Computed values

formula & symmetry & case & theory & remark & result & lab value \\
\hline
Sc$_{2}$Co$_{12}$P$_{7}$ & P-6, #174 & (12-31) surface & r2SCAN meta-GGA & - & r2SCAN-calculated energy of nondissociative adsorption of NH$_{3}$ -1.18 eV & - \\
Sb$_{2}$Se$_{2}$S & R-3m, #166 & (0001) surface & r²SCAN+D4 & - & valence band maximum below the vacuum level 5.40 eV & - \\
pyrolusite (MnO$_{2}$) & - & neutral missing O atom, under oxygen-rich conditions & r2SCAN meta-GGA & - & formation enthalpy 3.06 eV & - \\
Ba$_{3}$Ca$_{4}$Sn$_{4}$ & Immm, #71 & - & r²SCAN+rVV10 & - & bulk modulus 32 GPa & - \\
ZnCoFe4O8 & R3m & - & r²SCAN+U & - & maximum atomic magnetic moment μ$_{max}$ 3.97 Bohr magnetons; magnetisation μ$_{0M}$ 1.01 T; FM stabilisation energy against the most favourable competing order -124 meV per magnetic atom & Co0.5Zn0.5Fe2O4 (alloy, Fd-3m): saturation moment per atom = 0.8286 μB (nanostructure, 4 K, VSM to 10 T) \\
rock-salt YAs & Fm-3m, #225 & - & r2SCAN meta-GGA & - & cell volume per atom 24.7 Å3/atom & volume = 24.21 Å³/atom (diffraction) \\
In$_{2}$O$_{3}$ & Pnma, #62 & - & derived from a search for surface states (r²SCAN) & the crystal distorts in a learned potential & semi-local surface gap normalised to the bulk value, E$_{g}$,surf/E$_{g}$,bulk 100 % & - \\
MgGa$_{2}$SiN$_{4}$ & I-42m, #121 & - & the study of doping limits (r²SCAN, against HSE06's band edges) & - & upper limit of the Fermi level under n-type doping, measured down from the CBM 0.39 eV; E$_{pin}$(p-type) − E$_{VBM}$ 1.71 eV; higher of the two doping limits, each measured into the gap from its band edge 1.71 eV & - \\